lithium bismuth oxide LiBiO2 [P4mm, tetragonal], (100) plane strained biaxially by +4.5%; GW (G0W0@PBE); calculated band gap: 2.1 eV
Pb4SSe3 [I4/mmm, tetragonal]; SCAN; hole effective mass m_h* harmonically averaged over directions: 0.106 mₑ
MnFe3 [P4/mmm]; LDA; formation energy per atom: 0.0 eV/atom
calcium zinc oxide Ca3ZnO4 [R-3m, rhombohedral]; PBE; lowest zone-centre optic mode frequency (negative when imaginary): 66.83 cm-1; ε_∞ (isotropic average): 4.161; direction-averaged n(0): 2.040; refractive index difference n_e − n_o: -0.039
Au2SiP2 [Cmcm, orthorhombic], at 1.5 gigapascals; PBE; atomic volume: 20 Å3/atom
SnGeSe2 [R-3m], -0.5% biaxial strain in the (0001) plane; PBEsol+SOC; atomic volume: 24 Å3/atom
NbReS4, sheet; HSE06 (remark: doubtful); EA: 4.3 eV
Zr3Au4 [R-3]; SevenNet-0 (machine-learned potential); atomic volume: 20 Å3/atom
PbSnCS [P3m1]; LDA; formation energy per atom: 0.5 eV/atom
chalcopyrite MgSiAs2; PBE0; calculated smallest direct gap: 2.406 eV; vs measured: band gap = 1.83 eV
Zn2GeSiN4 [Pc], -1% uniaxial strain along [001]; PBE; maximum distance from N to its first-shell neighbors: 2.076 Å; mean transverse normal strain: 0.271 %
intermetallic LiMg [P4/mmm, tetragonal], fixed LiBi cell; PBE; c-axis resistivity–mean free path product: 11.58 10⁻¹⁶ Ω m²
scandium indium nitride Sc3InN4 [Cmmm, orthorhombic]; LDA; formation energy per atom: -1.7 eV/atom
intermetallic AgCuCoSn [F-43m, cubic], at 10 gigapascals; PBE; DOS within ~0.2 eV of E_F: 0.655 states/eV per atom; ⟨v_F⟩: 4.868 10⁵ m/s
aluminum nitride AlN, fixed GaN cell; PET-MAD-S 1.6 (machine-learned potential) (remark: without LO-TO splitting); ω_max(Γ): 672 cm-1; vs measured: AlN (F-43m): highest zone-centre phonon = 646 cm⁻¹ (film, infrared spectroscopic ellipsometry)
strontium cobalt tin oxide SrCo2Sn2O8 [P1, triclinic]; r2SCAN; net magnetization: 0.6 μB/atom
tantalum hafnium vanadium silicide Ta3Hf4VSi8 [Pmm2, orthorhombic]; PET-OMat-S (machine-learned potential); formation energy per atom: -0.3 eV/atom
PdNiIn3 [P3m1], -0.75% uniaxial strain along [11-20]; PBE; atomic volume: 20 Å3/atom
Tb2Fe5Zn2 [R-3m]; PBE; lattice constant a: 5.184 Å; c lattice constant: 36.86 Å
SnGeSi2O8 [Pm, monoclinic], at 7.5 gigapascals; revPBE+D3(BJ); calculated smallest direct gap: 2.423 eV
CaMnSSe [Cm], -0.8% uniaxial strain along [100]; PBE; calculated band gap: 0.8 eV
Cd2Be2SeTe3 [C2, monoclinic]; r2SCAN; atomic volume: 27 Å3/atom
tantalum molybdenum nitride TaMoN2 [P-6, hexagonal], +3% [11-20] uniaxial strain; PBEsol; c lattice constant: 5.708 Å; volumetric mass density: 11.42 g/cm^3; average distance from each atom to its closest neighbor: 2.058 Å; distance from tantalum to the closest atom in its first coordination shell: 2.126 Å; maximum distance from Ta to its first-shell neighbors: 2.171 Å; mean transverse normal strain: -0.969 %
cobalt palladium germanide CoPdGe2 [Pmn21, orthorhombic], +3% [100] uniaxial strain; LDA; DOS within ~0.2 eV of E_F: 0.369 states/eV per atom; strain energy per atom: 2.111 meV per atom; applied uniaxial stress (σ > 0 for tension): 1.823 GPa